First-principles data

1. hexagonal V4SnN2O (space group #187): PET-OMat-S (machine-learned potential) (remark: without LO-TO splitting) highest Γ-point phonon frequency 550 cm-1
2. GaAlBN3 (space group Imm2): DFT (r2SCAN) crystal density 4.552 g/cc, average nearest-neighbor distance 1.773 Å, unit-cell edge length a 2.910 Å, unit-cell edge length b 2.920 Å, cell parameter along the c axis 12.84 Å, mean distance between the nitrogen site and the 4 closest atoms 1.813 Å
3. monoclinic ordered In0.5Ga0.5S0.25Se0.75 (space group #6), biaxial ε∥ = -1%, (001) plane: PET-OMat-S+D3(BJ) (machine-learned potential) (remark: without LO-TO splitting) highest Γ-point phonon frequency 293 cm-1
4. monoclinic CuGaTeSe (space group #9): PET-OMAD-S (machine-learned potential) bulk modulus 59 GPa
5. monoclinic MgCd2PbSSe3 (space group #6), lattice parameters set to MgCd2HgSSe3 values: DFT (r2SCAN) (remark: without LO-TO splitting) highest Γ-point phonon frequency 366 cm-1
6. Ti2HgCl4 (space group C2/m), at 2 GPa: PET-OMAD-S+D3(BJ) (machine-learned potential) (remark: without LO-TO splitting) highest Γ-point phonon frequency 398 cm-1
7. CdZnSSe (space group Pm): hybrid DFT (HSE06) calculated bandgap energy 2.03 eV; vs lab value: Cd0.5Zn0.5S0.5Se0.5 (wurtzite, P63mc): band gap 2.43 eV (film, 300 K, optical transmission)
8. trigonal B4N3As (space group #156), biaxial ε∥ = +1.2%, (0001) plane: BLYP (remark: doubtful) E_strained − E_unstrained 3.669 meV atom⁻¹
9. monoclinic ordered Ba0.25Sr0.75CuSb (space group #12): HISS (remark: doubtful) calculated bandgap energy 0.60 eV
10. NaInHfF6 (space group P312): PET-MAD-S 1.6 (machine-learned potential) volume per atom 18.4 Å³/atom
11. Ta2W2S7Se (space group P3m1): r2SCAN+rVV10 lowest optical phonon frequency at Γ (imaginary shown as negative) 17.88 cm-1
12. tetragonal Hf2Ge (space group #140), biaxial ε∥ = -3%, (001) plane: HISS calculated bandgap energy 0.00 eV; vs lab value: unstrained Hf2Ge (I4/mcm): band gap 0 eV (metallic, no gap)
13. C54 TiGe2: PBEsol+DMFT max. long-lived d moment (PM state) 0.089 Bohr magnetons, largest unscreened (instantaneous) d-shell local moment 1.637 Bohr magnetons, quasiparticle mass enhancement 1.115
14. rhombohedral ordered ScSi0.5Ge0.5S3 (space group #146): rVV10 Voigt–Reuss–Hill shear modulus 20.73 GPa, Young's modulus E in the Hill approximation 52.34 GPa, single-crystal elastic constant C11 114.5 GPa, single-crystal elastic constant C12 29.08 GPa, single-crystal elastic constant C13 12.81 GPa
15. orthorhombic V2Ag (space group #69): DFT-PBEsol crystal density 8.150 g/cc, average nearest-neighbor distance 2.508 Å, unit-cell edge length a 3.105 Å, unit-cell edge length b 4.237 Å, cell parameter along the c axis 12.99 Å, mean distance between the silver site and the 12 closest atoms 2.840 Å
16. monoclinic Y3AgO6 (space group #10): MACE-MPA-0 (machine-learned potential) volume per atom 14.0 Å³/atom